First-principles data

Calculations on HfMoN2 (11-20) (P-6m2) (5.5 Å thick film) with PBE yield an electron work function of 3.52 eV.

Calculations on a (001) film of Cu3Al2 (about 8 Å thick ({210} on the underlying cubic axes), with In for the outermost Al) with PBEsol yield an electron work function of 4.26 eV.

Calculations on the (110) surface of RuGe (Pm-3m) (12.7 Å film) with PBEsol yield an electron work function of 4.87 eV.

With PBEsol, we obtain for the (010) surface of MoPt2 (Immm) (3.9 Å film) an electron work function of 5.63 eV.

With PBE, we obtain for a (111) surface slab of copper (≈10 Å thick, Cu → Ni substitution at the outermost Cu sites) an electron work function of 5.15 eV.

With r2SCAN, we obtain for AlB2-type ThAl2 (11-20) (6.6 Å thick film) an electron work function of 4.11 eV.

Calculations on the (101) surface of RhPb2 (I4/mcm) (8.8 Å film) with PBEsol yield an electron work function of 4.12 eV.

With PBEsol, we obtain for MnP-type tungsten monophosphide (0 0 1) (12.5 Å thick film) an electron work function of 4.88 eV.

Calculations on rutile vanadium(IV) oxide (1 0 0) (P42/mnm) (6.9 Å thick film) with PBE yield an electron work function of 5.75 eV. When VO2 (P21/c) is measured, the work function is 4.81 eV.

Calculations on ε-AuSn2 (0 0 1) (5.9 Å thick film) with PBEsol yield an electron work function of 4.16 eV.

With PBE, we obtain for the (101) surface of TiV4Si3 (I4/mcm) (10.6 Å film) an electron work function of 4.18 eV.

With PBE, we obtain for a (10-10) surface slab of Sc2In (roughly 9 angstroms thick) an electron work function of 3.70 eV.

Calculations on CoAu3Cu2Sn6 (10-10) (P-3m1) (7.2 Å thick film) with r2SCAN yield an electron work function of 4.35 eV.

With LDA, we obtain for SnCdTe2 (11-20) (R-3m) (6.5 Å thick film) an electron work function of 4.77 eV.

Calculations on dimolybdenum nitride (10-11) (R-3m) (7.4 Å thick film) with PBEsol yield an electron work function of 4.04 eV. Experimentally, Mo2N (phase not stated) has a work function of 5.33 eV.

With PBE, we obtain for the (110) surface of fluorite-type CoSi2 (Fm-3m) (7.6 Å film) an electron work function of 4.96 eV. In experiments on CoSi2 (Fm-3m), the work function is 4.77 eV (photoemission in ultrahigh vacuum).